Simulation summary

Ti$_6$NiAl intermetallic in Pm$\bar{3}$, cubic by DFT (LDA) => volume per atom 14.7 Å³/atom
NiAgAl$_5$ intermetallic in R3m, rhombohedral by PET-OMat-S (machine-learned potential) => volume per atom 15.6 Å³/atom
C1 Pb2 Si11 in Imm2, orthorhombic by v2-sregTM => theoretical band-gap energy 0.00 eV
Br1 Cl3 Cs2 I2 Sn1 in Amm2, orthorhombic by DFT-HSE06 => density 3.804 g/cm³, nearest-neighbor distance averaged over all atoms 2.884 Å, a-axis lattice constant 11.26 Å, unit-cell parameter b 11.30 Å, lattice parameter c 11.31 Å
HfZr4Se5Te5 in P3m1, +3% uniaxial strain along [1-100] by DFT-HSE06 => electronic density of states near the Fermi level (within about 0.4 eV) 0.150 states/eV per atom
lead tin oxide (PbSnO$_2$) in Pmmn, orthorhombic, lattice parameters set to BaSnO$_2$ values by rev-vdW-DF2 => median optical transition energy 4.089 eV
carbon ditelluride (CTe$_2$) in P4$_2$/mnm, tetragonal, pressure: 1 GPa by rVV10 => volume per atom 32.4 Å³/atom
NiAg$_8$In$_5$ intermetallic in Amm2, orthorhombic, pressure: 5 GPa by DFT (LDA) => theoretical band-gap energy 0.00 eV
gallium aluminum indium nitride (Ga$_4$AlInN$_6$) in Cmmm, orthorhombic by PBEsol+D3 (remark: doubtful: the gap is so narrow that the bands may be crossed or inverted) => theoretical direct band gap 1.388 eV
Mg4Rh2CoAu in R-3m by DFT-PBEsol => E$_{form}$ -0.30 eV atom⁻¹
titanium iridium germanide (TiIr$_2$Ge) in Fm$\bar{3}$m, cubic, lattice parameters set to FeIr$_2$Ge values by DFT-PBEsol => electronic density of states near the Fermi level (within about 0.2 eV) 1.585 states/eV per atom, average Fermi velocity 2.076 10⁵ m/s
sodium zinc aluminum selenide (NaZn$_2$AlSe$_4$) in I$\bar{4}$2m, tetragonal by DFT-r2SCAN => single-crystal elastic constant C13 45.44 GPa, single-crystal elastic constant C33 61.23 GPa, single-crystal elastic constant C44 25.93 GPa, ν$_H$ 0.345, longitudinal sound velocity v$_l$ (polycrystalline) 4.266 km/s, polycrystalline transverse sound velocity 2.076 km/s
CmPt2 in Fd-3m, at 6 GPa by DFT-r2SCAN => magnetic moment 2.34 μ_B/atom
C7H8N4Te in P21 by HSE06+D3(BJ) (remark: doubtful) => directionally averaged hole effective mass (harmonic mean) 6.573 m_0
zirconium niobium antimonide (Zr$_2$NbSb) in P4/mmm, tetragonal by DFT-PBEsol => lowest zone-center optical phonon frequency (negative if imaginary) 133.2 cm⁻¹
BaSrAl4Ge4 in Cmmm, +3% shear strain between [100] and [001] by DFT-PBEsol => electronic density of states near the Fermi level (within about 0.2 eV) 0.212 states/eV per atom, tangential stress 0.637 GPa
WCo4Au4 in Cm by DFT-PBEsol => volume per atom 14.0 Å³/atom
stannite copper cadmium germanium selenide in I$\bar{4}$2m, tetragonal by vdW-DF2 => volume per atom 26.5 Å³/atom
Cu4 Pb1 S4 Se2 Si1 in Cm, monoclinic, under biaxial strain of -1.2% in the (001) plane by DFT-r2SCAN => a-axis lattice constant 6.567 Å, unit-cell parameter b 11.45 Å, lattice parameter c 6.694 Å, density 5.357 g/cm³, nearest-neighbor distance averaged over all atoms 2.254 Å, shortest S nearest-neighbour distance 2.152 Å
H1 Nb1 S1 Se1 in R3m, rhombohedral by TM => theoretical direct band gap 2.076 eV
Sn2CdBi2 in I4/mmm by DFT-HSE06 => electronic density of states near the Fermi level (within about 0.2 eV) 0.497 states/eV per atom
rubidium copper silver phosphide (Rb$_4$CuAgP$_2$) in C2/m, monoclinic, ordered, space group C2/m, 33% unlike pairs by DFT-PBEsol => ΔE relative to the C2/m ordered structure (100% unlike pairs) 1.128 meV/atom
C26H12Se8 in P-1 by HSE06+D3(BJ) (remark: doubtful: it includes the strain energy of another functional's geometry) => E$_{form}$ 0.24 eV atom⁻¹
FeAg3C6N6 in P-31m by mBEEF (remark: doubtful: it includes the strain energy of another functional's geometry) => E$_{form}$ 0.33 eV atom⁻¹
Cd1 H12 O9 Te1 in R3, rhombohedral by DFT-HSE06 => m$_e$* 1.16 m_0
rubidium cobalt oxide (RbCo$_3$O$_6$) in C2/m, monoclinic by PBEsol+SOC => magnetic moment 0.20 μ_B/atom
manganese iron lead fluoride (Mn$_3$FePb$_2$F$_{12}$) in C2, monoclinic by SCAN+rVV10 => magnetic moment 1.06 μ_B/atom
MnAu$_5$ intermetallic in Cmmm, orthorhombic by PBEsol+DMFT => long-time d-shell moment in the paramagnet (maximum over sites) 3.952 μB, maximum equal-time d-shell moment 4.024 μB
4H-elemental silver, uniaxial strain ε = -2% along [0001] by DFT-PBEsol => volume per atom 16.6 Å³/atom; vs experimental value: unstrained Ag (P63/mmc): volume = 18.04 Å³/atom (diffraction)
Mg$_4$Pt$_2$PdCu intermetallic in R$\bar{3}$m, rhombohedral by SOGGA11 => E$_{form}$ -0.66 eV atom⁻¹
C$_{20}$H$_{16}$Br$_2$ in P$\bar{1}$, triclinic, under biaxial strain of -1.6% in the (001) plane by HSE06+D3 => volume per atom 10.4 Å³/atom; vs experimental value: unstrained C20H16Br2 (P-1): volume = 10.60 Å³/atom (133 K, diffraction)
cesium lead fluoride (Cs$_2$PbF$_6$) in Fm$\bar{3}$m, cubic, lattice parameters set to Cs$_2$SnF$_6$ values by evGW@r²SCAN => theoretical band-gap energy 8.60 eV